First-principles data

Crystal & Space group & Theory & Result & experiment \\
\hline
barium selenide BaSe$_{3}$ & P$\bar{4}$2$_{1}$m & HSE06 & theoretical smallest direct gap 2.016 eV & smallest direct gap 1.7 eV (powder, optical absorption edge) \\
KYS2 & P-3m1 & revPBE0 & theoretical smallest direct gap 4.918 eV; median energy of the optical transitions 8.254 eV & - \\